Simulation summary

Within PBEsol, cubic LiRhSc2 (space group Fm-3m) is found to have an elastic stiffness constant C44 of 28.62 GPa, a ν_VRH of 0.340, a polycrystalline longitudinal sound velocity of 5.309 km/s, a shear sound speed (polycrystalline) of 2.613 km/s and a θD from the mean sound velocity of 339.4 K. Within MACE-MPA-0 (machine-learned potential), monoclinic ordered Ta0.25Nb0.75N (space group C2/m) (at 2.5 GPa) is found to have a volume per atom of 11.1 A^3/atom. AuCuSn2 (space group Imm2) (-1.5% biaxial strain in the (100) plane) was studied in PET-MAD-S 1.6 (machine-learned potential), where its volume per atom equals 20.6 A^3/atom. Within SevenNet-l3i5 (machine-learned potential), Th5Sn3 (space group P63/mcm) is found to have a softest optical mode frequency at q = 0 (negative if unstable) of 39.03 cm⁻¹. Within GW (G0W0@PBE), tetragonal Sr2ZrTiO6 (space group I4/m) is found to have a theoretical electronic band gap of 4.21 eV. Measurements on PdFe (disordered fcc, Fm-3m) find a saturation moment per atom of 1.5 μB (298 K, atomically disordered). Within r2SCAN, rhombohedral PdFe (space group R-3m) is found to have a magnetic moment of 1.66 μB per atom. tetragonal Li4NbO4 (space group I4/m) (+0.5% biaxial strain in the (001) plane) was studied in PET-OMAD-S (machine-learned potential), where its volume per atom equals 10.6 A^3/atom. In experiments on unstrained LaSO (Cmce), the highest zone-centre phonon is 498 cm⁻¹ (powder, Raman). Within MACE-MPA-0 (machine-learned potential), orthorhombic LaSO (space group Cmce) (+1.5% uniaxial strain along [100]) (remark: without LO-TO splitting) is found to have a maximum zone-center phonon frequency (no LO-TO splitting) of 467 cm⁻¹. Experiment gives unstrained TiN (Fm-3m) a volume of 9.51 Å³/atom (diffraction). Within rev-vdW-DF2, rock-salt TiN (space group Fm-3m) (+1.5% uniaxial strain along [111]) is found to have a volume per atom of 9.6 A^3/atom. Within r2SCAN, orthorhombic TaNiGe2Si2 (space group F222) is found to have a DOS within ~0.2 eV of EF of 0.576 states/eV per atom. An ultrathin sheet of GeSnS2Se2 (-2.4% uniaxial strain along a shortest lattice vector) was studied in PBEsol, where its electron affinity χ equals 5.53 eV. Measurements on unstrained SiC (27-layer polytype, R3m) find a volume of 10.34 Å³/atom (diffraction). 27R-silicon carbide (+2.4% uniaxial strain along [1-100]) was studied in Tersoff (force field), where its volume per atom equals 10.3 A^3/atom. Within PBE+U, CoB2O4F (space group P32) is found to have a volume per atom of 10.3 A^3/atom. Within r²SCAN+rVV10, orthorhombic AlB7N8 (space group Fmm2) (remark: doubtful) is found to have an electron effective mass m* of 0.85 m0. monoclinic HfNiGeSi (space group Pm) (on the lattice of TiNiGeSi) was studied in optB88-vdW, where its DOS within ~0.2 eV of EF equals 0.477 states/eV per atom. Within PBEsol, monoclinic Pb2SnTiO6 (space group P2_1/c) (+3% biaxial strain in the (001) plane, other dimensions held) is found to have a mean NN distance of 2.147 Å, a minimum first-shell distance around Pb of 2.607 Å and a longest Pb bond length in the first coordination shell of 2.902 Å. monoclinic Ag5CuSn2 (space group Pm) (-1% uniaxial strain along [010]) was studied in PBE, where its DOS within ~0.4 eV of EF equals 0.261 states/eV per atom. Within r2SCAN, hexagonal TaCrMo2N4 (space group P-6m2) (-2.25% uniaxial strain along [11-20], other dimensions held) is found to have a DOS within ~0.2 eV of EF of 0.455 states/eV per atom, a strain-induced change in total energy of 9.949 meV/atom and a σ_uniaxial (tensile > 0) of -14.81 GPa. trigonal HgCdSTe (space group P3m1) (-0.75% uniaxial strain along [11-20]) was studied in PET-OMAD-S (machine-learned potential) (remark: without LO-TO splitting), where its maximum zone-center phonon frequency (no LO-TO splitting) equals 239 cm⁻¹. orthorhombic K4HfCO6 (space group Imm2) was studied in B3LYP, where its theoretical electronic band gap equals 5.13 eV. Within PET-OMat-S (machine-learned potential), rhombohedral Cd2BiCl (space group R3m) is found to have a volume per atom of 37.2 A^3/atom. In the lab, unstrained Al2O3 (hR10, R-3c) shows a band gap of 8.7 eV (ceramic, >99% purity). rhombohedral Al2O3 (alumina) (space group R3m) (+1.5% biaxial strain in the (0001) plane, other dimensions held) was studied in HSE06@PBE, where its theoretical Eg^dir equals 5.715 eV. tetragonal SrCaVO4 (space group I4mm) (-2.4% uniaxial strain along [001]) was studied in PBEsol, where its DOS within ~0.2 eV of EF equals 0.362 states/eV per atom, its spin polarization near EF equals 81.00 %, its maximum site-projected spin moment equals 0.502 Bohr magnetons, its strain-induced change in total energy equals 4.854 meV/atom and its σ_uniaxial (tensile > 0) equals -4.776 GPa. Experiment gives unstrained RuAl (Pm-3m) a = 2.992 Å (quoted from Fleischer et al.). Experiment gives unstrained RuAl (CsCl type (B2), Pm-3m) a density of 7.87 g/cm³ (theoretical density). Within PBEsol, B2 RuAl (space group Pm-3m) (-1% biaxial strain in the (111) plane) is found to have an a-axis lattice constant of 2.963 Å, a ρ_calc of 8.179 g cm⁻³, a mean NN distance of 2.556 Å, a minimum first-shell distance around Ru of 2.556 Å, a longest Ru bond length in the first coordination shell of 2.594 Å and a strain along the (111) plane normal of 0.676 %.